Computed values

BaTi$_{2}$O$_{5}$ [C2] by GW (G0W0 from r2SCAN) -> calculated direct band gap 4.63 eV, quasiparticle weight at the valence band maximum 0.74, Z factor at the conduction band edge 0.76, calculated fundamental gap including spin–orbit effects 4.07 eV, calculated smallest direct gap including spin–orbit coupling (SOC) 4.63 eV [experimental value: band gap 3.4 eV (single crystal, optical absorption edge)]
RbLuO$_{2}$ [P6$_{3}$/mmc] by DFT-HSE06 -> calculated direct band gap 5.17 eV, calculated fundamental gap including spin–orbit effects 5.12 eV, calculated smallest direct gap including spin–orbit coupling (SOC) 5.12 eV